Computed values

Calculations on Ti2CN (R-3m) with PBE yield a cell volume per atom of 9.9 A^3/atom. Calculations on CaCdZn2O4 (Amm2) (+3% biaxial strain in the (010) plane) with PBEsol yield a cell volume per atom of 15.0 A^3/atom. With PBE, we obtain for Dy2Ti3Ni9As7 (P-6) a cell volume per atom of 14.4 A^3/atom. As measured, K4BeP2 (R-3m) has a volume of 32.36 Å³/atom (diffraction). With SevenNet-l3i5 (machine-learned potential), we obtain for K4BeP2 (R-3m) a cell volume per atom of 32.2 A^3/atom. With LDA, we obtain for cubic perovskite lithium strontium hydride a cell volume per atom of 10.1 A^3/atom. Calculations on SrBa3Te4 (Pm-3m, #221) (-2% uniaxial strain along [110]) with LDA yield a cell volume per atom of 39.0 A^3/atom. With LDA, we obtain for In2AlSb3 (C2221) a cell volume per atom of 31.9 A^3/atom. Experimentally, Fe3Ge (P63/mmc) has a volume of 12.21 Å³/atom (diffraction). With PET-OMat-S (machine-learned potential), we obtain for L12 Fe3Ge a cell volume per atom of 12.0 A^3/atom.